Simulation summary

* Al3V3O8 (R-3m, no. 166): r2SCAN volume 9.7 Å³ per atom
* Ba21OSe6S8F12 (P-31m): r2SCAN volume 28.4 Å³ per atom
* Ta9V2S2 (I4/mmm): r2SCAN volume 17.3 Å³ per atom
* RbCa2Au4 (Immm): r2SCAN volume 26.6 Å³ per atom
* Li2TbYTe4 (Cm, no. 8): r2SCAN+rVV10 volume 28.6 Å³ per atom
* Sc2NbN3 (I4/mmm, no. 139): LAK volume 11.3 Å³ per atom
* Mg7W3Mo3(OH)2N12 (P3m1): r2SCAN+rVV10 volume 9.2 Å³ per atom
* Ti4Ge2C3 (R-3m): r2SCAN volume 12.5 Å³ per atom
* Sc24GeTe12S23 (Pmm2, no. 25): HSEsol volume 24.4 Å³ per atom
* Sr12AuTa7O32 (P1, no. 1): HSE06 volume 15.4 Å³ per atom
* CuS2 (Pbcn): r2SCAN volume 16.6 Å³ per atom [experiment: CuS2 (P21): volume 15.50 Å³/atom (293 K, diffraction)]
* Sr3As8Te3 (P2_1/m, no. 11): r2SCAN+rVV10 volume 29.4 Å³ per atom
* In2SeS2 (Cc): r2SCAN+rVV10 volume 26.4 Å³ per atom
* AgTe (Pmmn, no. 59): rev-vdW-DF2 volume 25.4 Å³ per atom [experiment: AgTe (Pnma): volume 25.74 Å³/atom (diffraction)]
* B4O3N2 (Cmcm): r2SCAN volume 9.8 Å³ per atom
* TaMnSb (P4/nmm): r2SCAN volume 19.5 Å³ per atom
* Ru9Pt8Cu6Au4 (Cm, no. 8): r2SCAN volume 14.3 Å³ per atom
* IrTaO4 (I4_1md, no. 109): r2SCAN volume 11.3 Å³ per atom
* W4Sb(N2)(N3)23 (P1, no. 1), without spin polarization: HSE06+D3 volume 14.9 Å³ per atom
* VSiO3 (C2/c, no. 15): r2SCAN volume 10.4 Å³ per atom
* VO2F·H2O (P2_1, no. 4): r2SCAN+rVV10 volume 9.4 Å³ per atom
* hcp Mg: r2SCAN+rVV10 volume 22.3 Å³ per atom [experiment: volume 23.79 Å³/atom (diffraction)]
* Ti2TaO2N (Pmm2, no. 25): r2SCAN volume 10.6 Å³ per atom
* Sm3Ge6N11 (P4bm, no. 100): r2SCAN volume 13.7 Å³ per atom
* ZnF2 (I-42d, no. 122): r2SCAN volume 23.4 Å³ per atom [experiment: ZnF2 (P42/mnm): volume 11.55 Å³/atom (diffraction)]
* CaPb2Bi2 (R-3m, no. 166): PBEsol volume 33.5 Å³ per atom
* MgCrTi2N4 (I-4m2, no. 119): r2SCAN volume 9.3 Å³ per atom
* W2Mo2C3 (P63/mmc): r2SCAN volume 11.3 Å³ per atom
* Hf2BAsO8 (C2, no. 5): r2SCAN volume 9.3 Å³ per atom
* CaHf2O5 (Cmcm): r2SCAN volume 14.4 Å³ per atom
* Ba12Mg2ZrAs8Te4 (P2, no. 3): r2SCAN+rVV10 volume 36.2 Å³ per atom
* Mn3FeOs4 (Amm2, no. 38): r2SCAN volume 13.2 Å³ per atom